DFT results

PET-MAD-S 1.6+D3(BJ) (machine-learned potential) predicts that 2H-SnS2 (P-3m1) (+0.5% biaxial strain in the (0001) plane) has a mean atomic volume of 23 A^3/atom.

GGA-PBEsol gives the indium aluminum phosphide In₂AlP₃ (Imm2, orthorhombic) a CBM effective mass of 0.11 m_e.

r²SCAN+D4 gives Ga₂InPAs₂ (I4̄m2, tetragonal) a calculated electronic band gap of 0.8 eV.

revTPSS predicts that cubic Rb₂Se (-2.25% biaxial strain in the (001) plane, other dimensions held) has a strain energy of 4.932 meV per atom and an avg. in-plane stress (+ = tension) of -0.820 GPa.

GGA-PBEsol gives VFe2Al (Fm-3m) (remark: without LO-TO splitting) a highest-frequency Γ mode without LO–TO splitting of 390 cm-1.

GGA-PBEsol predicts that the sodium yttrium lutetium sulfide Na₃YLu₂S₆ (C2/m, monoclinic) has an average distance from Y to its 6 nearest neighbors of 2.714 Å and an average distance from Lu to its 6 nearest neighbors of 2.674 Å.

As measured, ZnLiAs (F-43m) at ambient pressure has a band gap of 1.5 eV (direct). GGA-PBEsol predicts that Nowotny–Juza ZnLiAs (at 16 GPa) has a calculated Eg (direct) of 1.598 eV.

LDA predicts that Al₂AsSb (P4̄m2, tetragonal) (+1.5% biaxial strain in the (001) plane) has a CBM effective mass of 0.10 m_e.

When unstrained NbN (P63/mmc) is measured, the volume is 10.55 Å³/atom (diffraction). GGA-PBEsol gives delta′-NbN (+1% biaxial strain in the (0001) plane) a mean atomic volume of 11 A^3/atom.

GGA-PBEsol predicts that tetragonal PbTiO3 (P4mm) (+2% biaxial strain in the (001) plane) has a calculated Eg (direct) of 1.911 eV.

GGA-PBEsol gives the Ru-Co-Ni-Al compound RuCoNiAl₃ (P4mm, tetragonal) a cell parameter a of 2.924 Å, a c of 8.502 Å, a density of 6.843 g/cc and a mean nearest-neighbour (NN) spacing of 2.493 Å.

When BaF2 (Fm-3m) at ambient pressure is measured, the smallest direct gap is 11.0 eV (far-UV reflectance). PBE+D3(BJ) gives fluorite-type BaF₂ (at 4 GPa) a calculated Eg (direct) of 7.096 eV.